Simulation summary

| Crystal | Space group | Functional | Result | expt. |
|---|---|---|---|---|
| SrCu<sub>2</sub>SiSe<sub>4</sub> | I222, #23 | HSE | calculated direct gap E<sub>g</sub>^dir 1.30 eV | - |
| Bi<sub>2</sub>Ge<sub>2</sub>S<sub>5</sub> | P-3m1, #164 | optB86b-vdW | density 5.72 g/cm³; decomposition energy ΔE<sub>d</sub> (compound minus competing phases) 41 meV/atom | - |
| MnCu<sub>8</sub> | I4/mmm, #139 | r²SCAN | density 8.80 g/cm³; decomposition energy ΔE<sub>d</sub> (compound minus competing phases) 20 meV/atom; cohesive energy E<sub>c</sub> 3.82 eV per atom; electronic DOS g(E<sub>F</sub>) 0.37 per eV per atom | - |
| CaSeO4 | I41/a | HSE | calculated direct gap E<sub>g</sub>^dir 5.86 eV; calculated band gap in the presence of spin-orbit coupling 5.82 eV | - |
| MgGa<sub>2</sub>SnN<sub>4</sub> | I-42m, #121 | r²SCAN | largest principal value of the r2SCAN BTE lattice thermal conductivity tensor at 300 K 67.98 W/m-K; r2SCAN gain in phonon thermal conductivity at 300 K with all elements monoisotopic 10.8 % | - |
| Rb<sub>4</sub>RuO<sub>5</sub>(001) | C2, #5 | r²SCAN | γ<sub>surf</sub> 0.33 J/m^2 | - |
| ordered In<sub>0.75</sub>Al<sub>0.25</sub>Sb | I-42m, #121 | perturbation theory (r2SCAN) | electronic contribution to the dielectric constant as entered in AMSET 13.3 | - |
| Mg<sub>2</sub>CdZn<sub>2</sub>Se<sub>5</sub> | Imm2, #44 | DD-RSH-CAM with spin-orbit coupling | calculated VBM–CBM gap 3.06 eV | - |
| SrP<sub>6</sub>N<sub>12</sub>H<sub>4</sub> | Fmm2, #42 | r2SCAN+rVV10 | atomic volume 10.6 Å^3/atom | - |
| indium tellurate | P321, #150 | r2SCANh | total (electronic + ionic) dielectric constant 11.0 | - |
| Zn2SnO4 | R-3 | an independent-particle absorption spectrum (r2SCAN, shifted to HSE06's gap) | calculated absorption onset relative to the band gap 0.35 eV; Δn(589 nm) 0.023; RI at 589 nm 1.94 | Zn2SnO4 (Fd-3m): refractive index 2 |
| Tb<sub>2</sub>CoGa<sub>8</sub> | P4/mmm, #123 | r²SCAN | density 7.97 g/cm³; decomposition energy ΔE<sub>d</sub> (compound minus competing phases) 18 meV/atom; electronic DOS g(E<sub>F</sub>) 0.32 per eV per atom | - |
| Ag<sub>3</sub>O | P-31m, #162 | r²SCAN | atomic volume 15.2 Å^3/atom | volume 15.16 Å³/atom (diffraction) |
| Al<sub>2</sub>Te<sub>2</sub>Se | Imm2, #44 | r2SCAN+rVV10 | density 4.32 g/cm³; decomposition energy ΔE<sub>d</sub> (compound minus competing phases) 23 meV/atom; cohesive energy E<sub>c</sub> 3.70 eV per atom | - |
| NaCl-type scandium bismuthide | - | r2SCAN+rVV10 | formation energy from the elements -0.86 eV per atom | - |
| CuPt-ordered Ga<sub>0.5</sub>Al<sub>0.5</sub>As | R3m, #160 | Boltzmann equation in r2SCAN+rVV10 | fraction of the phonon thermal conductivity carried by interband tunneling at 300 K (r2SCAN BTE) 0.16 %; κ<sub>L</sub> anisotropy (max/min) at 300 K from the r²SCAN phonon BTE 1.17; lattice thermal conductivity along the least conductive direction at 300 K (BTE, r2SCAN) 39.67 W/m-K; mean relative spectral width of the phonon modes at 300 K from Boltzmann transport theory at the r²SCAN level 0.33 %; Tr(κ<sub>L</sub>)/3 at 300 K from DFT (r2SCAN) and the Boltzmann transport equation 44.06 W/m-K | Ga0.5Al0.5As (alloy, F-43m): thermal conductivity 11 W/(m K) (alloy) |